Simulation summary

Task: estimate the HSE06@PBE result for SnSi$_2$O$_6$ [C2] (under uniaxial strain of +2% in the [001] direction, other dimensions fixed).
Answer: calculated band gap 5.20 eV

Task: estimate the GFN1-xTB (tight binding) result for GaB$_3$N$_3$As [Pmm2].
Answer: frequency of the lowest Γ-point optical mode (negative values denote imaginary frequencies) -139.9 1/cm

Q: What does r²SCAN give for WMo$_5$N$_6$ [C2/m]?
A: The average DOS within approximately ±0.4 eV of the Fermi level is 0.454 states/eV per atom.

Q: What does PBE+U give for EuCu$_2$GeSe$_4$ [P3$_1$21]?
A: The a is 6.511 Å and the c is 16.17 Å.

Task: estimate the DFT-LDA result for beta′-AgZn [Pm-3m].
Answer: atomic volume 14.5 A^3/atom
When it is measured, the volume is 15.72 Å³/atom (diffraction).

Task: estimate the PET-OMat-S (machine-learned potential) result for β-brass (CuZn) (remark: without LO-TO splitting).
Answer: highest-frequency Γ mode without LO–TO splitting 195 1/cm

Q: What does GW (G0W0@LDA) give for Rb2BrI [P4/mmm] (on the lattice of Cs2BrI)?
A: The calculated band gap is 5.94 eV.

Task: estimate the PBE0 result for Hf$_2$ZrTiSe$_8$ [I-4] (remark: doubtful: the step to a band edge, which was taken from another method's bands, may not hold here).
Answer: calculated lowest direct bandgap 1.646 eV

Q: What does GGA-PBEsol give for LaPt$_2$Si [R-3m]?
A: The average DOS within approximately ±0.2 eV of the Fermi level is 0.445 states/eV per atom and the average Fermi velocity is 6.235 10⁵ m/s.

Q: What does GGA-PBE give for Sc$_2$BiAlO$_6$ [R3] (+6.75% shear deformation between [11-20] and [0001])?
A: The mean nearest-neighbour distance is 2.011 Å, the distance from scandium to the closest atom in its first coordination shell is 2.037 Å and the largest Sc–ligand distance in the first coordination shell is 2.345 Å.

Task: estimate the r²SCAN+D3(BJ) result for Mo$_2$SSe$_3$ [P-6m2].
Answer: atomic volume 19.8 A^3/atom

Task: estimate the SevenNet-0 (machine-learned potential) result for Ta$_2$TiC$_3$ [Immm] (under biaxial strain of -1% in the (010) plane).
Answer: E$_{strained}$ − E$_{unstrained}$ 4.342 meV per atom and ⟨σ$_∥$⟩ (tension positive) -6.545 GPa

Q: What does GGA-PBEsol give for InGaO$_3$ [C2/m] (using the InAlO$_3$ cell parameters) (remark: doubtful)?
A: The harmonic mean of the directional hole effective masses is 2.381 mₑ.

Q: What does PET-MAD-S 1.6 (machine-learned potential) give for vesignieite (BaH$_2$Cu$_3$V$_2$O$_{10}$) [C2/m] (under biaxial strain of -1% in the (010) plane)?
A: The E$_{strained}$ − E$_{unstrained}$ is 1.211 meV per atom and the ⟨σ$_∥$⟩ (tension positive) is -1.621 GPa.

Task: estimate the GGA-PBE result for SnCdGe$_2$N$_4$ [Cm] (remark: doubtful: it includes the strain energy of another functional's geometry).
Answer: enthalpy of formation 0.26 eV atom⁻¹

Q: What does GGA-PBEsol give for InGa$_2$Al$_2$N$_5$ [R3m] (+3% [1-100] uniaxial strain)?
A: The electron effective mass m* is 0.17 mₑ.